Calculated properties

MACE-MPA-0 (machine-learned potential) run on Sr2ZrSnO6 (I4/m), +0.75% biaxial strain in the (100) plane finished: volume = 14.2 Å³ per atom
PBEsol run on rock-salt CrN (Fm-3m) (remark: not the ground state) finished: volume = 8.3 Å³ per atom [measured: volume = 8.92 Å³/atom (diffraction)]
CHGNet 0.3.0 (machine-learned potential) run on delta′-Ti2N (I41/amd), at 7.5 GPa finished: volume = 12.0 Å³ per atom [measured: Ti2N (I41/amd) at ambient pressure: volume = 12.58 Å³/atom (diffraction)]
LDA run on hexagonal InAl3C3 (P-6m2) finished: volume = 13.2 Å³ per atom
PBE+D3(BJ) run on 2H-WSe2, (0001) in-plane biaxial strain of -3.6% finished: volume = 18.7 Å³ per atom [measured: unstrained WSe2 (P63/mmc): volume = 20.26 Å³/atom (diffraction)]
PBE run on rhombohedral ZnTlGaO4 (R3m), under uniaxial strain of -1% in the [11-20] direction finished: volume = 12.7 Å³ per atom
r2SCAN run on cubic SnGe (F-43m) finished: volume = 28.7 Å³ per atom
LDA run on hexagonal GaBNP (P-6m2) finished: volume = 15.1 Å³ per atom
MACE-MPA-0 (machine-learned potential) run on tetragonal Lu2ScTiO6 (I4/m) finished: volume = 11.7 Å³ per atom
PET-MAD-S 1.6+D3(BJ) (machine-learned potential) run on rhombohedral perovskite GaLaO3, (0001) in-plane biaxial strain of +1.2% finished: volume = 11.8 Å³ per atom [measured: unstrained GaLaO3 (R-3c): volume = 11.91 Å³/atom (diffraction)]
MACE-MPA-0 (machine-learned potential) run on Cd3S2Te (I4/mmm) finished: volume = 23.7 Å³ per atom
SevenNet-l3i5 (machine-learned potential) run on orthorhombic Ru3Ni (Immm), under 3 GPa pressure (remark: doubtful: it relaxed to a cell whose proportions differ from the given one's by over 8%) finished: volume = 13.0 Å³ per atom
LDA run on CoNiAl2 (P4/mmm), at 4 GPa finished: volume = 10.9 Å³ per atom
PET-OMat-S (machine-learned potential) run on tetragonal TaRe2 (I4/mmm) finished: volume = 16.0 Å³ per atom
PET-OMat-S (machine-learned potential) run on rhombohedral Cd2HfGeO6 (R3) finished: volume = 11.8 Å³ per atom
PET-MAD-S 1.6 (machine-learned potential) run on hexagonal HfSi2C3 (P63mc) finished: volume = 12.1 Å³ per atom